First-principles data

Q: What does hybrid DFT (HSE06) give for Sb replacing Se (SbSe) (site 4 of 5) in Sn₄Ge₄S₃Se₅ (Pm, #6) (substitution level 1/10)?
A: The calculated largest energy gap near the Fermi level is 0.801 eV and the calculated ε(lowest unoccupied) − ε(highest occupied) is 0.000 eV.

Task: estimate the vdW-DF3-opt2 result for Te replacing I (TeI) in Zn₃AsBr₂I (Pm, #6) (substitution level 1/4).
Answer: calculated largest energy gap near the Fermi level 0.961 eV and calculated ε(lowest unoccupied) − ε(highest occupied) 0.000 eV

Q: What does hybrid DFT (HSE06) give for AlB₂P₃ (P3m1, #156)?
A: The calculated largest energy gap near the Fermi level is 0.721 eV and the calculated ε(lowest unoccupied) − ε(highest occupied) is 0.721 eV.

Task: estimate the hybrid DFT (HSE06) result for Mo substituting for Ca in CaAl2O4 (P21/m) (1 in 4).
Answer: calculated largest energy gap near the Fermi level 3.382 eV, calculated ε(lowest unoccupied) − ε(highest occupied) 3.382 eV and net μ_spin per cell 4 Bohr magnetons

Task: estimate the hybrid DFT (HSE06) result for C replacing P (CP) (next to 2 Ga and 2 In) in In₃Ga₂P₂As₃ (Cm, #8) (substitution level 1/6).
Answer: calculated largest energy gap near the Fermi level 0.822 eV and calculated ε(lowest unoccupied) − ε(highest occupied) 0.000 eV

Q: What does HISS give for Ge substituting for Sn in Ta2SnO6 (C2/c) (1 in 4)?
A: The calculated largest energy gap near the Fermi level is 3.521 eV and the calculated ε(lowest unoccupied) − ε(highest occupied) is 3.521 eV.

Task: estimate the hybrid DFT (HSE06) result for haydeeite (MgH₆Cu₃O₆Cl₂) (remark: doubtful).
Answer: calculated largest energy gap near the Fermi level 3.803 eV

Q: What does B1WC give for a neutral Cl vacancy in RbMgIrCl6 (P312) (27-atom cell)?
A: The calculated largest energy gap near the Fermi level is 2.645 eV, the calculated ε(lowest unoccupied) − ε(highest occupied) is 2.645 eV, the net μ_spin per cell is 1 Bohr magnetons and the maximum local spin moment is 0.710 Bohr magnetons.

Q: What does EV93 give for Cs₂SnCl₄Br₂ (I4/mmm, #139)?
A: The calculated largest energy gap near the Fermi level is 2.656 eV and the calculated ε(lowest unoccupied) − ε(highest occupied) is 2.656 eV.

Q: What does hybrid DFT (HSE06) give for C replacing N (CN) (site 1 of 7) in Ga₂Al₅N₇ (R3m, #160) (doped with 4.76% carbon) (remark: doubtful)?
A: The calculated largest energy gap near the Fermi level is 2.535 eV, the net μ_spin per cell is 1 Bohr magnetons and the maximum local spin moment is 0.325 Bohr magnetons.

Q: What does DD-PBE0 give for Ba₂Lu₂O₅ (P4/mmm, #123)?
A: The calculated largest energy gap near the Fermi level is 4.149 eV and the calculated ε(lowest unoccupied) − ε(highest occupied) is 4.149 eV.

Task: estimate the hybrid DFT (HSE06) result for P replacing Mo (PMo) in ε-molybdenum trioxide (doped with 12.5% phosphorus).
Answer: calculated largest energy gap near the Fermi level 2.316 eV, calculated ε(lowest unoccupied) − ε(highest occupied) 2.316 eV, net μ_spin per cell 1 Bohr magnetons and maximum local spin moment 0.653 Bohr magnetons
When undoped MoO3 (Pnma) is measured, the band gap is 2.9 eV (direct).

Q: What does HSEsol give for RbMg₄Sb₃ (R-3m, #166)?
A: The calculated largest energy gap near the Fermi level is 1.263 eV and the calculated ε(lowest unoccupied) − ε(highest occupied) is 1.263 eV.

Task: estimate the EV93 result for a neutral S monovacancy (VS) (site 5 of 5) in CdZn₅S₅Te (P3m1, #156) (supercell size: 36 atoms).
Answer: calculated largest energy gap near the Fermi level 0.676 eV and calculated ε(lowest unoccupied) − ε(highest occupied) 0.676 eV

Task: estimate the DFT-LDA result for Cl replacing N (ClN) (site 3 of 3) in Y₂C₃N₆ (C2/m, #12) (doped with 2.78% chlorine).
Answer: calculated largest energy gap near the Fermi level 2.177 eV and calculated ε(lowest unoccupied) − ε(highest occupied) 2.177 eV

Q: What does hybrid DFT (HSE06) give for Zn₄Ge₄SiAs₇ (C2, #5) (two solute atoms far from each other)?
A: The calculated largest energy gap near the Fermi level is 0.807 eV and the calculated ε(lowest unoccupied) − ε(highest occupied) is 0.000 eV.

Task: estimate the DD-r2SCANH result for a neutral Zn-on-Mg antisite (ZnMg) in MgZnGa₄O₈ (R3m, #160) (supercell size: 56 atoms).
Answer: calculated largest energy gap near the Fermi level 5.028 eV and calculated ε(lowest unoccupied) − ε(highest occupied) 5.028 eV
As measured, undoped Zn0.5Mg0.5Ga2O4 (alloy, spinel, Fd-3m) has a band gap of 4.75 eV (single crystal).

Task: estimate the DFT-LDA result for a neutral O monovacancy (VO) in ThOHCl (R-3m, #166) (supercell size: 32 atoms).
Answer: calculated largest energy gap near the Fermi level 2.661 eV and calculated ε(lowest unoccupied) − ε(highest occupied) 0.552 eV

Task: estimate the hybrid DFT (HSE06) result for P substituting for Si in SiGe (P4122) (1 in 32).
Answer: calculated largest energy gap near the Fermi level 0.886 eV and calculated ε(lowest unoccupied) − ε(highest occupied) 0.000 eV
Measurements on Si0.5Ge0.5 (alloy, amorphous) find an optical gap of 1.45 eV (film, hydrogenated a-Si,Ge:H, about 50 at.% Ge, glow discharge, Tauc plot).

Task: estimate the TPSSh result for 2H-SnS2 (P-3m1).
Answer: calculated largest energy gap near the Fermi level 2.164 eV and calculated ε(lowest unoccupied) − ε(highest occupied) 2.164 eV
As measured, SnS2 (P-3m1) has a band gap of 2.25 eV (2H polytype, hexagonal layered, single crystal, 300 K, FTIR optical absorption).

Task: estimate the hybrid DFT (HSE06) result for a neutral Cl monovacancy (VCl) in a sheet of CaO₄Cl₂ (supercell size: 28 atoms) (remark: doubtful).
Answer: calculated largest energy gap near the Fermi level 2.881 eV

Q: What does DD-r2SCANH give for Ca replacing Cd (CaCd) in wurtz-stannite Cu₂CdSiS₄ (substitution level 1/4)?
A: The calculated largest energy gap near the Fermi level is 2.649 eV and the calculated ε(lowest unoccupied) − ε(highest occupied) is 2.649 eV.
Experimentally, undoped Cu2CdSiS4 (Pmn21) has an optical gap of 2.52 eV (at an unstated temperature, by diffuse reflectance spectroscopy).

Q: What does AM05 give for a neutral Al monovacancy (VAl) (next to 3 As and 1 P) in In₂Al₃PAs₄ (R3m, #160) (supercell size: 40 atoms)?
A: The calculated largest energy gap near the Fermi level is 0.603 eV and the calculated ε(lowest unoccupied) − ε(highest occupied) is 0.000 eV.

Q: What does HISS give for a neutral Al-on-Ga antisite (site 1 of 3) in Ga3Al4P2As5 (R3m) (56-atom cell)?
A: The calculated largest energy gap near the Fermi level is 1.989 eV and the calculated ε(lowest unoccupied) − ε(highest occupied) is 1.989 eV.

Q: What does DFT (r2SCAN) give for a neutral native Zn interstitial (Znᵢ) in Zn₃Al₂Zr₃N₈ (Cm, #8) (supercell size: 32 atoms)?
A: The calculated largest energy gap near the Fermi level is 0.998 eV and the calculated ε(lowest unoccupied) − ε(highest occupied) is 0.654 eV.

Q: What does B3PW91 give for MgCd₃S₃Se (P1, #1)?
A: The calculated largest energy gap near the Fermi level is 2.618 eV and the calculated ε(lowest unoccupied) − ε(highest occupied) is 2.618 eV.

Q: What does hybrid DFT (HSE06) give for Si substituting for Al (next to 2 P and 2 Sb) in In2AlPSb2 (Cm) (1 in 6)?
A: The calculated largest energy gap near the Fermi level is 0.271 eV and the calculated ε(lowest unoccupied) − ε(highest occupied) is 0.000 eV.

Task: estimate the DFT (PBEsol) result for a neutral Sn-on-Pt antisite (SnPt) in Sn₂Pt₂S₇Te (Cm, #8) (supercell size: 24 atoms).
Answer: calculated largest energy gap near the Fermi level 0.395 eV and calculated ε(lowest unoccupied) − ε(highest occupied) 0.395 eV

Q: What does mBEEF give for Ga₄Al₃Sb₇ (P1, #1)?
A: The calculated largest energy gap near the Fermi level is 0.941 eV and the calculated ε(lowest unoccupied) − ε(highest occupied) is 0.941 eV.

Task: estimate the hybrid DFT (HSE06) result for a neutral Ba-on-K antisite (BaK) in KBaHgSb (F-43m, #216) (supercell size: 32 atoms).
Answer: calculated largest energy gap near the Fermi level 1.048 eV and calculated ε(lowest unoccupied) − ε(highest occupied) 0.000 eV

Q: What does hybrid DFT (HSE06) give for a neutral S-on-Cu antisite in Sr2Cu2SSeF2 (P4mm) (32-atom cell)?
A: The calculated largest energy gap near the Fermi level is 1.933 eV, the calculated ε(lowest unoccupied) − ε(highest occupied) is 0.268 eV, the net μ_spin per cell is 1 Bohr magnetons and the maximum local spin moment is 0.219 Bohr magnetons.

Q: What does r2SCAN+rVV10 give for Cs₂PoBr₆ (Fm-3m, #225)?
A: The calculated largest energy gap near the Fermi level is 2.742 eV and the calculated ε(lowest unoccupied) − ε(highest occupied) is 2.742 eV.